antifluorite K<sub>2</sub>O (space group Fm-3m), uniaxially strained by +1.6% along [111]; PBE0@PBE; theoretical E<sub>gap</sub> 4.06 eV
Ca<sub>3</sub>WO<sub>6</sub> (space group R-3), at a pressure of 8 GPa; DFT-PBEsol; volume per atom 13.0 Å³/atom; vs lab value: Ca3WO6 (P21/c) at ambient pressure: volume 12.91 Å³/atom (diffraction)
Fe<sub>3</sub>Co<sub>2</sub>Mn (space group P-3m1); MACE-MPA-0 (machine-learned potential); C44 74.15 GPa; Poisson's ratio from the Hill-averaged bulk and shear moduli 0.281; longitudinal sound velocity v<sub>l</sub> (polycrystalline) 5.863 km s⁻¹; transverse sound velocity v<sub>t</sub> of the polycrystalline aggregate 3.237 km s⁻¹; Debye temperature (elastic) 475.8 K
Te-I, uniaxially strained by -1% along [11-20]; PBE+D3; volume per atom 33.7 Å³/atom; vs lab value: unstrained Te (P3221): volume 33.77 Å³/atom (diffraction)
GaAl<sub>2</sub>N<sub>3</sub> (space group Cmc2<sub>1</sub>), strained +3% in shear between [010] and [100]; DFT-PBEsol; theoretical direct band gap 3.350 eV; vs lab value: GaAl2N3 (alloy, P63mc): band gap 4.87 eV (film, optical transmittance and reflectance)
A15 Ta<sub>3</sub>Au, ε<sub>biax</sub> = +1.5% in the (001) plane; PET-OMat-S (machine-learned potential); volume per atom 18.3 Å³/atom; vs lab value: unstrained Ta3Au (Pm-3n): volume 17.78 Å³/atom (diffraction)
Zr<sub>2</sub>WMoN<sub>4</sub> (space group Cm), ε<sub>biax</sub> = +0.5% in the (001) plane; DFT (r2SCAN); maximum first-shell bond length around zirconium 2.335 Å; perpendicular strain ε<sub>⊥</sub> along the (001) normal -0.314 %
VTa<sub>2</sub>NbO<sub>8</sub> (space group Pmmm); hybrid DFT (HSE06); largest on-site spin moment 1.942 μB